{"compound": "Sc2In2S", "space_group": "R-3m", "system": "(10-14) surface", "method": "r2SCAN meta-GGA", "remark": "on (10−14), next to Sc", "r²SCAN barrier height ΔE‡ for dissociating adsorbed NH₃ [eV]": 0.98, "NH₃ dissociated-state energy with the fragments next to each other (r2SCAN meta-GGA) [eV]": -1.77, "E_TS for NH₃ dissociation in r2SCAN [eV]": -0.027}
{"compound": "(001) Ga₂Sr₃O₆ surface", "space_group": "I4/mmm", "method": "r²SCAN+rVV10", "E_vac − E_VBM [eV]": 4.3}
{"compound": "SnGa₂Te₄", "space_group": "I4̄", "method": "HSE06 hybrid DFT", "theoretical minimum direct band gap [eV]": 1.14}
{"compound": "ZrGe", "space_group": "Pnma", "method": "r²SCAN+rVV10", "bulk modulus B [GPa]": 136}
{"compound": "copper nitride", "space_group": "Pm3̄m", "expt.": "formation enthalpy = 17.8 kcal/mol (298 K)", "method": "r2SCAN meta-GGA", "formation energy per atom [eV/atom]": 0.2}
{"compound": "Ni₄CaO₈", "space_group": "R3̄m", "method": "r2SCAN meta-GGA", "mean atomic volume [Å^3/atom]": 12}
{"compound": "quartz (silica)", "space_group": "P3₂21", "system": "no spin", "expt.": "SiO2 (P3221): volume = 12.57 Å³/atom (diffraction)", "method": "HSE06 hybrid DFT", "mean atomic volume [Å^3/atom]": 13}
{"compound": "(130) Ni₄FeGd surface", "space_group": "Cmmm", "method": "r2SCAN meta-GGA", "WF [eV]": 3.9}
{"compound": "(130) Zr₃GeN surface", "space_group": "Cmcm", "method": "r2SCAN meta-GGA", "remark": "on (130), next to Ge and Zr", "H₂ dissociated-state energy with the fragments next to each other (r2SCAN meta-GGA) [eV]": -1.45}
{"compound": "Zn5Al2S8", "space_group": "I-4m2", "system": "element: S", "method": "r²SCAN, with a core hole", "mean S 2p3/2 core-level binding energy from core-hole calculations [eV]": 161.01, "range of S 2p3/2 core-level binding energies across sites [eV]": 0.65}
{"compound": "MnP-type iridium monosilicide", "expt.": "formation enthalpy = -128 kJ/mol (298 K)", "method": "DFT-LDA", "formation energy per atom [eV/atom]": -0.7}
{"compound": "2H-silicon carbide", "space_group": "P6₃mc", "system": "Mn at the Si position", "method": "the study of a defect (r²SCAN, against HSE06's band edges)", "mid-gap defect formation energy in the most favourable chemical-potential limit [eV]": 2.44}